Relaxed structures from a DFT study of Re on Ti's site in TiO2 (P42/mnm)

They can include metastable forms and reference structures, such as a clean host or a free molecule. Learned potentials proposed many of the starting structures, and made any amorphous part.

A periodic cell (O52ReTi25, charge +1, net moment 2 μB), relaxed in DD-RSH-CAM with forces of up to 0.13 eV/Å left:
78
Lattice="9.1927 0 -2.9531 0 4.5963 -8.8593 4.5963 9.1927 0" pbc="T T T"
O 8.316 5.475 -10.36
Ti 6.844 6.943 -10.338
O 10.088 8.298 -10.337
O 8.31 10.078 -10.332
Ti 11.461 11.475 -10.302
O 10.086 12.898 -10.339
Re 0.002 4.596 -8.858
Ti 4.6 4.616 -8.86
O 1.382 5.973 -8.858
O 6.011 6.004 -8.864
O 10.597 6.004 -8.856
O 3.176 7.769 -8.861
O 7.793 7.778 -8.866
Ti 4.593 9.225 -8.856
O 6.006 10.597 -8.862
O 10.607 10.602 -8.864
O 7.789 12.376 -8.86
O 12.378 12.39 -8.857
Ti 9.234 4.58 -8.803
Ti 9.191 9.158 -8.848
O 5.486 3.71 -7.383
O 3.709 5.487 -7.386
O 8.311 5.484 -7.375
Ti 2.332 6.912 -7.361
Ti 6.9 6.887 -7.373
O 5.488 8.303 -7.39
O 10.089 8.301 -7.382
O 3.711 10.083 -7.388
O 8.31 10.074 -7.385
O 12.901 10.086 -7.39
Ti 6.921 11.496 -7.388
Ti 11.489 11.522 -7.386
O 0.916 3.682 -7.335
O 3.2 3.179 -5.904
O 7.779 3.2 -5.912
Ti 4.591 4.58 -5.904
Ti 9.162 4.587 -5.88
O 6.009 6.005 -5.906
O 10.603 6.01 -5.9
O 3.191 7.778 -5.912
O 7.785 7.783 -5.905
Ti 4.632 9.201 -5.931
Ti 9.203 9.208 -5.907
O 6.014 10.588 -5.899
O 10.593 10.609 -5.908
Ti 11.461 6.876 -4.45
O 12.878 10.106 -4.476
Ti 2.306 2.267 -4.426
Ti 6.872 2.292 -4.423
O 0.892 3.702 -4.421
O 5.484 3.714 -4.426
O 10.083 3.705 -4.424
O 3.705 5.487 -4.43
O 8.305 5.485 -4.422
Ti 2.301 6.895 -4.429
Ti 6.894 6.902 -4.439
O 5.482 8.304 -4.437
O 10.084 8.301 -4.426
O 8.308 10.078 -4.428
O 1.415 1.398 -2.955
O 6.005 1.412 -2.952
Ti 4.603 4.63 -2.964
Ti 9.2 4.563 -2.955
O 10.618 6.019 -2.95
O 3.197 7.784 -2.956
O 12.412 7.815 -2.954
Ti 4.561 9.209 -3.009
Ti 9.193 9.172 -2.952
O 3.186 3.186 -2.948
O 7.788 3.191 -2.949
O 6.001 6.01 -2.945
O 7.782 7.784 -2.948
O 3.708 0.89 -1.473
Ti 2.333 2.313 -1.509
O 5.483 3.711 -1.479
O 3.706 5.491 -1.474
Ti 6.949 6.845 -1.474
O 5.477 8.313 -1.452

A periodic cell (O52ReTi25, net moment 3 μB), relaxed in DD-RSH-CAM with forces of up to 0.16 eV/Å left:
78
Lattice="9.1927 0 -2.9531 0 4.5963 -8.8593 4.5963 9.1927 0" pbc="T T T"
O 8.282 5.507 -10.274
Ti 6.888 6.891 -10.332
O 10.081 8.306 -10.329
O 8.306 10.079 -10.334
Ti 11.472 11.48 -10.333
O 10.08 12.897 -10.332
Ti 4.612 4.608 -8.856
O 1.42 6.014 -8.857
O 5.996 6.011 -8.851
O 10.604 6.007 -8.856
O 3.192 7.784 -8.861
Ti 4.612 9.207 -8.865
Ti 9.186 9.179 -8.855
O 6.002 10.61 -8.859
O 10.6 10.601 -8.861
O 7.779 12.384 -8.86
O 12.379 12.38 -8.856
Ti 9.192 4.598 -8.823
O 7.783 7.793 -8.85
O 5.485 3.708 -7.387
O 3.706 5.485 -7.378
O 8.305 5.49 -7.372
Ti 2.315 6.893 -7.373
Ti 6.9 6.904 -7.372
O 5.489 8.308 -7.386
O 10.085 8.302 -7.381
O 3.709 10.08 -7.385
O 8.302 10.086 -7.379
O 12.902 10.085 -7.397
Ti 6.904 11.497 -7.376
Ti 11.498 11.501 -7.387
O 0.915 3.686 -7.321
O 3.202 3.185 -5.899
O 7.784 3.196 -5.916
Ti 4.595 4.581 -5.899
Ti 9.189 4.589 -5.888
O 6.006 6.004 -5.905
O 10.602 6.003 -5.905
O 3.192 7.786 -5.907
O 7.787 7.784 -5.907
Ti 4.605 9.2 -5.923
Ti 9.198 9.207 -5.912
O 6.01 10.593 -5.896
O 10.591 10.604 -5.912
O 12.879 10.102 -4.491
Ti 2.295 2.288 -4.424
Ti 6.889 2.291 -4.436
O 0.891 3.703 -4.415
O 5.491 3.703 -4.433
O 10.085 3.708 -4.426
O 3.709 5.486 -4.43
O 8.305 5.481 -4.425
Ti 2.301 6.894 -4.43
Ti 6.894 6.884 -4.44
Ti 11.478 6.895 -4.437
O 5.489 8.298 -4.439
O 10.087 8.304 -4.433
O 8.308 10.08 -4.425
O 1.415 1.407 -2.956
O 6.015 1.404 -2.952
O 3.194 3.187 -2.951
O 7.792 3.178 -2.952
Ti 4.608 4.609 -2.956
O 6.011 5.995 -2.962
O 10.601 6.004 -2.95
O 3.189 7.781 -2.955
O 7.798 7.777 -2.96
O 12.374 7.775 -2.954
Ti 4.601 9.19 -2.989
Ti 9.182 9.181 -2.955
Ti 9.182 4.581 -2.947
O 3.713 0.891 -1.479
Ti 2.322 2.308 -1.479
O 5.487 3.709 -1.478
O 3.713 5.483 -1.482
Ti 6.906 6.897 -1.479
O 5.512 8.281 -1.539
Re 0.002 0 0

A periodic cell (O52ReTi25, charge -1, net moment 2 μB), relaxed in DD-RSH-CAM with forces of up to 0.22 eV/Å left:
78
Lattice="9.1927 0 -2.9531 0 4.5963 -8.8593 4.5963 9.1927 0" pbc="T T T"
O 8.227 5.562 -10.286
Ti 6.852 6.925 -10.34
O 10.091 8.289 -10.338
O 8.323 10.063 -10.338
Ti 11.467 11.459 -10.335
O 10.086 12.904 -10.335
Ti 9.197 4.597 -8.995
Ti 4.621 4.598 -8.855
O 1.424 6.014 -8.854
O 10.608 6.002 -8.872
O 3.196 7.789 -8.856
O 7.775 7.804 -8.851
Ti 9.204 9.155 -8.882
O 6.025 10.583 -8.856
O 10.602 10.597 -8.858
O 7.808 12.359 -8.859
O 12.379 12.381 -8.879
Re 0.005 4.593 -8.843
O 5.983 6.023 -8.849
Ti 4.618 9.213 -8.805
O 5.486 3.717 -7.385
O 3.706 5.482 -7.381
O 8.298 5.498 -7.381
Ti 2.317 6.907 -7.378
Ti 6.922 6.88 -7.379
O 5.485 8.31 -7.377
O 10.094 8.291 -7.382
O 3.709 10.088 -7.378
O 8.323 10.06 -7.383
O 12.899 10.095 -7.389
Ti 6.948 11.468 -7.377
Ti 11.539 11.477 -7.392
O 5.565 12.821 -7.334
Ti 9.18 4.599 -5.978
O 3.211 3.171 -5.891
O 7.771 3.207 -5.924
Ti 4.592 4.587 -5.908
O 6.006 6.007 -5.906
O 10.6 6.004 -5.914
O 3.195 7.787 -5.897
O 7.787 7.782 -5.905
Ti 9.205 9.202 -5.905
O 6.025 10.579 -5.887
O 10.586 10.614 -5.919
Ti 4.617 9.189 -5.84
O 8.24 0.956 -4.475
Ti 2.257 2.312 -4.421
Ti 6.85 2.317 -4.435
O 0.898 3.691 -4.42
O 5.473 3.727 -4.429
O 10.084 3.7 -4.433
O 3.7 5.496 -4.43
O 8.308 5.48 -4.435
Ti 2.301 6.893 -4.431
Ti 6.875 6.907 -4.435
Ti 11.478 6.883 -4.432
O 5.494 8.292 -4.429
O 10.088 8.307 -4.43
O 8.309 10.071 -4.427
O 5.986 1.429 -2.955
O 3.191 3.191 -2.952
O 7.768 3.205 -2.958
Ti 9.173 4.576 -3.008
O 6.017 5.987 -2.959
O 10.596 6 -2.956
O 7.807 7.767 -2.962
O 12.368 7.776 -2.953
Ti 9.17 9.19 -2.956
O 1.412 1.405 -2.933
Ti 4.588 4.633 -2.931
O 3.186 7.788 -2.941
Ti 4.597 9.19 -2.827
O 3.706 0.885 -1.477
Ti 2.324 2.328 -1.476
O 5.468 3.727 -1.474
O 3.701 5.5 -1.474
Ti 6.935 6.866 -1.471
O 5.555 8.237 -1.526

A periodic cell (O52ReTi25, charge -3), relaxed in DD-RSH-CAM with forces of up to 0.16 eV/Å left:
78
Lattice="9.1927 0 -2.9531 0 4.5963 -8.8593 4.5963 9.1927 0" pbc="T T T"
Re 9.204 4.613 -11.613
O 8.135 5.652 -10.302
Ti 6.85 6.941 -10.327
O 10.063 8.262 -10.336
O 8.323 10.073 -10.34
Ti 11.506 11.51 -10.323
O 10.108 12.928 -10.33
Ti 9.203 4.606 -9.13
O 1.435 6.035 -8.93
Ti 9.204 9.174 -8.891
O 6.044 10.566 -8.87
O 10.604 10.588 -8.867
O 7.842 12.351 -8.876
O 12.377 12.377 -8.856
Ti 4.626 4.593 -8.845
O 5.954 6.048 -8.816
O 10.609 6.007 -8.819
O 3.21 7.815 -8.838
O 7.757 7.835 -8.824
Ti 4.601 9.2 -8.815
O 5.495 3.722 -7.379
O 3.671 5.455 -7.378
O 8.28 5.514 -7.374
Ti 2.217 6.803 -7.374
Ti 6.947 6.854 -7.367
O 5.476 8.329 -7.361
O 10.109 8.291 -7.378
O 8.352 10.049 -7.373
O 3.726 10.111 -7.366
O 12.902 10.092 -7.366
Ti 11.559 11.462 -7.38
O 5.658 12.737 -7.357
Ti 6.936 11.435 -7.345
Ti 9.224 4.622 -6.013
O 3.245 3.159 -5.865
O 7.785 3.197 -5.928
Ti 4.584 4.553 -5.89
O 5.996 6.024 -5.893
O 10.597 6.002 -5.927
O 3.2 7.794 -5.908
O 7.787 7.795 -5.889
Ti 4.6 9.153 -5.867
Ti 9.211 9.197 -5.902
O 6.045 10.556 -5.86
O 10.604 10.605 -5.911
O 8.28 0.93 -4.417
Ti 2.241 2.325 -4.39
Ti 6.9 2.302 -4.415
O 0.909 3.683 -4.422
O 5.493 3.734 -4.433
O 10.09 3.732 -4.438
O 3.709 5.504 -4.433
O 8.306 5.498 -4.436
Ti 2.327 6.932 -4.408
Ti 6.869 6.906 -4.42
Ti 11.484 6.91 -4.387
O 5.485 8.296 -4.403
O 10.088 8.304 -4.421
O 8.319 10.067 -4.422
O 5.965 1.451 -2.974
O 3.208 3.21 -2.965
O 7.757 3.236 -2.974
Ti 9.169 4.612 -3.014
O 6.01 6.007 -2.953
O 7.801 7.787 -2.95
O 12.369 7.774 -2.972
Ti 9.161 9.222 -2.955
O 1.42 1.405 -2.935
Ti 4.582 4.635 -2.931
O 10.592 5.994 -2.935
O 3.198 7.795 -2.936
Ti 4.625 9.214 -2.811
O 3.727 0.898 -1.471
O 5.447 3.745 -1.474
O 3.696 5.5 -1.474
O 5.526 8.277 -1.461
Ti 2.337 2.364 -1.421
Ti 6.908 6.914 -1.436

A periodic cell (O52ReTi25, charge -3, net moment 2 μB), relaxed in DD-RSH-CAM with forces of up to 0.12 eV/Å left:
78
Lattice="9.1927 0 -2.9531 0 4.5963 -8.8593 4.5963 9.1927 0" pbc="T T T"
O 8.272 5.542 -10.361
Ti 6.904 6.894 -10.331
O 10.058 8.31 -10.32
O 8.294 10.072 -10.326
Ti 11.463 11.478 -10.307
O 10.099 12.906 -10.325
O 1.412 5.99 -8.953
Ti 9.201 4.603 -8.857
O 3.24 7.83 -8.936
Ti 4.602 9.195 -8.856
Ti 9.177 9.167 -8.857
O 6.018 10.599 -8.859
O 10.594 10.594 -8.855
O 7.805 12.373 -8.873
O 12.361 12.362 -8.855
Ti 4.641 4.62 -8.836
O 5.968 5.979 -8.748
O 10.59 5.995 -8.744
O 7.815 7.826 -8.742
O 5.483 3.697 -7.365
O 3.71 5.462 -7.366
Ti 2.308 6.906 -7.373
Ti 6.933 6.869 -7.381
O 5.465 8.32 -7.373
O 10.096 8.315 -7.359
O 3.702 10.084 -7.375
O 8.316 10.095 -7.364
O 12.911 10.108 -7.376
Ti 6.888 11.505 -7.368
Ti 11.515 11.489 -7.355
O 5.564 12.845 -7.408
O 8.262 5.52 -7.271
O 3.2 3.198 -5.886
O 7.779 3.202 -5.929
Ti 4.583 4.592 -5.891
Ti 9.208 4.604 -5.932
O 5.983 6.019 -5.861
O 10.606 6.007 -5.881
O 7.778 7.809 -5.874
Ti 4.596 9.173 -5.907
Ti 9.188 9.214 -5.908
O 6.014 10.611 -5.893
O 10.584 10.604 -5.924
O 3.232 7.836 -5.805
Ti 2.294 6.901 -4.461
O 12.88 10.11 -4.501
Ti 2.274 2.313 -4.393
Ti 6.879 2.319 -4.393
O 5.486 3.717 -4.431
O 10.105 3.722 -4.415
O 3.71 5.494 -4.416
O 8.314 5.508 -4.411
Ti 6.897 6.891 -4.431
Ti 11.474 6.908 -4.437
O 5.506 8.319 -4.426
O 10.081 8.293 -4.433
O 8.302 10.069 -4.423
O 0.924 3.66 -4.319
O 5.967 1.381 -3.052
O 7.817 3.233 -3.056
O 3.223 3.19 -2.964
Ti 9.181 4.587 -2.977
O 6.016 5.999 -2.959
Ti 4.603 9.192 -2.956
Ti 9.196 9.218 -2.957
O 1.434 1.395 -2.948
Ti 4.596 4.615 -2.931
O 10.599 6.005 -2.939
O 3.196 7.797 -2.918
O 7.805 7.779 -2.943
O 12.367 7.77 -2.94
O 3.74 0.897 -1.473
O 5.487 3.752 -1.479
O 3.711 5.513 -1.484
Ti 6.932 6.896 -1.464
O 5.52 8.265 -1.548
Ti 2.323 2.321 -1.43
Re 4.601 9.188 -0.002

A periodic cell (O52ReTi25, charge -3), relaxed in HSE06 with forces of up to 0.33 eV/Å left:
78
Lattice="9.1927 0 -2.9531 0 4.5963 -8.8593 4.5963 9.1927 0" pbc="T T T"
Re 9.2 4.617 -11.621
O 8.139 5.649 -10.316
Ti 6.844 6.95 -10.324
O 10.064 8.253 -10.341
O 8.324 10.076 -10.342
Ti 11.509 11.516 -10.315
O 10.119 12.928 -10.333
Ti 9.206 4.607 -9.12
O 1.415 6.018 -8.944
Ti 9.212 9.176 -8.899
O 6.043 10.563 -8.874
O 10.602 10.588 -8.867
O 7.845 12.351 -8.878
O 12.386 12.386 -8.852
Ti 4.631 4.592 -8.846
O 5.951 6.046 -8.816
O 10.602 5.999 -8.808
O 3.207 7.813 -8.831
O 7.759 7.84 -8.823
Ti 4.595 9.194 -8.81
O 5.502 3.718 -7.379
O 3.662 5.452 -7.383
O 8.277 5.515 -7.38
Ti 2.204 6.79 -7.369
Ti 6.951 6.853 -7.366
O 5.477 8.324 -7.361
O 10.114 8.288 -7.378
O 8.354 10.05 -7.375
O 3.725 10.12 -7.366
O 12.899 10.096 -7.364
Ti 11.562 11.46 -7.375
O 5.655 12.74 -7.375
Ti 6.941 11.424 -7.345
Ti 9.23 4.622 -6.016
O 3.246 3.161 -5.867
O 7.793 3.199 -5.922
Ti 4.583 4.55 -5.891
O 5.991 6.019 -5.893
O 10.595 5.999 -5.924
O 3.2 7.794 -5.914
O 7.791 7.799 -5.889
Ti 4.596 9.145 -5.87
Ti 9.214 9.197 -5.902
O 6.039 10.551 -5.862
O 10.605 10.601 -5.908
O 8.282 0.927 -4.399
Ti 2.239 2.32 -4.393
Ti 6.896 2.308 -4.411
O 0.909 3.678 -4.429
O 5.495 3.733 -4.433
O 10.092 3.726 -4.44
O 3.706 5.507 -4.435
O 8.302 5.504 -4.438
Ti 2.333 6.94 -4.403
Ti 6.865 6.904 -4.423
Ti 11.481 6.909 -4.385
O 5.486 8.294 -4.402
O 10.093 8.303 -4.417
O 8.315 10.071 -4.424
O 5.962 1.451 -2.974
O 3.21 3.212 -2.968
O 7.759 3.239 -2.973
Ti 9.173 4.62 -3.022
O 6.006 6.006 -2.952
O 7.801 7.793 -2.95
O 12.391 7.794 -2.976
Ti 9.155 9.225 -2.955
O 1.416 1.4 -2.936
Ti 4.576 4.639 -2.928
O 10.594 5.996 -2.929
O 3.204 7.801 -2.934
Ti 4.625 9.213 -2.817
O 3.719 0.899 -1.469
O 5.444 3.743 -1.472
O 3.692 5.506 -1.471
Ti 2.343 2.369 -1.423
Ti 6.915 6.91 -1.437
O 5.523 8.28 -1.443

A periodic cell (O52ReTi25, charge -3), relaxed in HSE06 with forces of up to 0.12 eV/Å left:
78
Lattice="9.1927 0 -2.9531 0 4.5963 -8.8593 4.5963 9.1927 0" pbc="T T T"
Re 9.201 4.618 -11.737
Ti 11.461 11.488 -10.379
O 8.211 5.598 -10.322
Ti 6.86 6.939 -10.333
O 10.084 8.281 -10.319
O 8.297 10.067 -10.318
O 10.103 12.92 -10.333
Ti 9.202 4.61 -8.966
Ti 4.628 4.613 -8.853
O 10.609 6.001 -8.879
O 3.195 7.795 -8.851
Ti 9.218 9.2 -8.886
O 5.984 10.556 -8.928
O 7.853 12.412 -8.932
O 1.427 6.02 -8.843
O 5.985 6.03 -8.838
O 7.776 7.813 -8.837
Ti 4.621 9.227 -8.824
O 10.588 10.585 -8.831
O 12.378 12.386 -8.843
O 5.491 3.717 -7.374
O 3.713 5.483 -7.373
Ti 6.957 6.877 -7.363
O 5.487 8.317 -7.37
O 10.094 8.285 -7.37
O 3.713 10.086 -7.367
O 8.333 10.056 -7.371
O 12.898 10.102 -7.372
Ti 6.936 11.465 -7.373
Ti 11.559 11.485 -7.41
O 5.588 12.825 -7.369
O 8.264 5.51 -7.34
Ti 2.292 6.913 -7.336
Ti 11.506 6.91 -7.311
Ti 9.218 4.59 -5.981
O 10.565 5.966 -5.976
O 7.774 3.194 -5.911
Ti 4.573 4.566 -5.91
O 6.003 6.023 -5.887
O 3.203 7.794 -5.907
O 7.794 7.798 -5.894
Ti 4.621 9.176 -5.891
Ti 9.213 9.205 -5.917
O 10.583 10.6 -5.902
O 3.252 3.21 -5.806
O 5.989 10.546 -5.815
Ti 2.266 2.296 -4.46
O 12.865 10.116 -4.454
Ti 6.855 2.317 -4.427
O 0.904 3.664 -4.385
O 5.505 3.722 -4.417
O 10.085 3.71 -4.42
O 3.712 5.5 -4.415
O 8.303 5.5 -4.415
Ti 6.859 6.886 -4.413
Ti 11.49 6.898 -4.426
O 5.497 8.299 -4.415
O 10.086 8.313 -4.415
O 8.306 10.078 -4.417
O 5.981 1.426 -2.958
O 7.769 3.209 -2.958
Ti 9.179 4.605 -3.017
O 6.004 5.996 -2.967
O 3.228 7.831 -3.019
O 7.806 7.79 -2.952
Ti 9.164 9.18 -2.973
O 1.42 1.401 -2.916
O 3.204 3.203 -2.925
Ti 4.589 4.635 -2.935
O 10.556 5.961 -2.866
Ti 4.619 9.216 -2.89
O 12.407 7.807 -2.844
O 3.719 0.915 -1.472
Ti 2.359 2.329 -1.472
O 5.471 3.713 -1.475
O 3.702 5.49 -1.476
O 5.51 8.274 -1.495
Ti 6.931 6.908 -1.406

A periodic cell (O52ReTi25, charge -3), relaxed in DD-RSH-CAM:
78
Lattice="9.1927 0 -2.9531 0 4.5963 -8.8593 4.5963 9.1927 0" pbc="T T T"
Re 9.2 4.612 -11.789
Ti 11.47 11.484 -10.366
O 8.247 5.575 -10.346
Ti 6.901 6.885 -10.338
O 10.083 8.281 -10.31
O 8.294 10.065 -10.313
O 10.102 12.919 -10.33
O 5.981 10.568 -8.95
O 7.841 12.417 -8.962
Ti 4.617 4.597 -8.861
Ti 9.205 4.61 -8.855
O 1.435 6.029 -8.857
O 10.628 6.023 -8.869
Ti 4.635 9.214 -8.856
Ti 9.205 9.195 -8.864
O 6 6.018 -8.842
O 3.202 7.795 -8.842
O 7.785 7.793 -8.836
O 10.588 10.587 -8.827
O 12.359 12.375 -8.824
O 0.959 3.676 -7.394
O 5.473 3.713 -7.372
O 3.711 5.479 -7.371
Ti 6.944 6.876 -7.361
O 5.496 8.329 -7.375
O 10.091 8.299 -7.369
O 3.727 10.094 -7.372
O 8.328 10.059 -7.372
O 12.895 10.101 -7.382
Ti 6.903 11.505 -7.373
Ti 11.538 11.49 -7.403
O 8.249 5.519 -7.287
Ti 2.308 6.94 -7.349
O 10.571 5.975 -5.997
O 7.765 3.191 -5.902
Ti 4.558 4.577 -5.911
Ti 9.222 4.606 -5.937
O 5.996 6.027 -5.882
O 3.207 7.8 -5.916
O 7.787 7.801 -5.894
Ti 4.633 9.211 -5.918
Ti 9.199 9.211 -5.918
O 10.578 10.604 -5.892
O 3.236 3.224 -5.785
O 5.986 10.564 -5.797
O 12.869 10.107 -4.49
Ti 2.269 2.307 -4.43
Ti 6.858 2.324 -4.438
O 5.505 3.717 -4.418
O 10.091 3.722 -4.405
O 3.721 5.503 -4.41
O 8.312 5.497 -4.4
Ti 2.31 6.894 -4.395
Ti 6.855 6.894 -4.415
Ti 11.488 6.89 -4.424
O 5.499 8.304 -4.428
O 10.076 8.318 -4.417
O 8.309 10.079 -4.412
O 0.909 3.651 -4.329
O 5.997 1.418 -2.956
O 7.778 3.2 -2.956
Ti 9.184 4.6 -2.991
O 6.012 5.999 -2.975
O 3.223 7.823 -3.036
O 7.807 7.792 -2.961
Ti 9.173 9.176 -2.98
O 1.432 1.403 -2.903
O 3.215 3.2 -2.92
Ti 4.594 4.605 -2.937
Ti 4.58 9.184 -2.944
O 10.562 5.966 -2.841
O 12.396 7.8 -2.843
O 3.728 0.918 -1.472
Ti 2.346 2.294 -1.473
O 5.485 3.707 -1.477
O 3.712 5.473 -1.481
O 5.5 8.277 -1.532
Ti 6.926 6.894 -1.43
